Within r2SCAN+rVV10, TmVTeO6 (space group #113) is found to have a cell volume per atom of 12.8 Å³/atom.
Within PBE, BaFe4P12 (space group Im-3) is found to have a cell volume per atom of 14.4 Å³/atom.
Ti2Al5Si (space group P-4m2) was studied in PBE, where its cell volume per atom equals 15.4 Å³/atom.
Mn3FeBeB3 (space group #6) was studied in r2SCAN, where its cell volume per atom equals 8.5 Å³/atom.
Within r2SCAN, thallium sesquioxide (space group #43) (spin-unpolarized) is found to have a cell volume per atom of 14.4 Å³/atom. Experiment gives Tl2O3 (Ia-3) a volume of 14.65 Å³/atom (diffraction).
Within r2SCAN, Lu5As3P (space group #129) is found to have a cell volume per atom of 22.4 Å³/atom.
niobium monoarsenide (space group #109) was studied in PBE, where its cell volume per atom equals 17.7 Å³/atom. In experiments on it, the volume is 17.39 Å³/atom (diffraction).
NaNbSi2O6 (space group #15) was studied in r2SCAN, where its cell volume per atom equals 11.0 Å³/atom.
Within r2SCAN+U, manganese(II) chromate (space group #65) is found to have a cell volume per atom of 9.4 Å³/atom. Experiment gives MnCrO4 (Cmcm) a volume of 12.84 Å³/atom (298 K, diffraction).
Within r2SCAN, Mg6Ni7Al16 (space group #225) is found to have a cell volume per atom of 14.7 Å³/atom.
NaHCl2 (space group #166) was studied in PBE, where its cell volume per atom equals 24.1 Å³/atom.
Mo2OF4 (space group #65) was studied in r2SCAN+U, where its cell volume per atom equals 16.0 Å³/atom.
CeIr3B (space group Pm-3m) was studied in PBE, where its cell volume per atom equals 15.5 Å³/atom.
Within r2SCAN, LaMn3Ni2 (space group #191) is found to have a cell volume per atom of 16.8 Å³/atom.
Within r2SCAN, Mn4As2S (space group #119) is found to have a cell volume per atom of 20.8 Å³/atom.
TlBiCdSe3 (space group R3m) was studied in r2SCAN+rVV10, where its cell volume per atom equals 29.4 Å³/atom.
MnFe3Ge2 (space group #38) was studied in r2SCAN, where its cell volume per atom equals 12.8 Å³/atom.
Be4P2O5F8 (space group #5) was studied in PBE, where its cell volume per atom equals 20.5 Å³/atom.
Within r2SCAN, Gd2Lu3Pb3 (space group #193) is found to have a cell volume per atom of 28.5 Å³/atom.
BaMo2O4 (space group Cmcm) was studied in r2SCAN+U, where its cell volume per atom equals 13.5 Å³/atom.
Tl3SbS4 (space group #2) was studied in r2SCAN, where its cell volume per atom equals 29.0 Å³/atom. In experiments on Tl3SbS4 (P1), the volume is 27.74 Å³/atom (diffraction).
Within r2SCAN+rVV10, Pd2Se3 (space group #59) is found to have a cell volume per atom of 23.4 Å³/atom.
LuCoS (space group #216) was studied in PBE, where its cell volume per atom equals 16.2 Å³/atom.
Li6AlSb3 (space group #44) was studied in r2SCAN+rVV10, where its cell volume per atom equals 20.6 Å³/atom.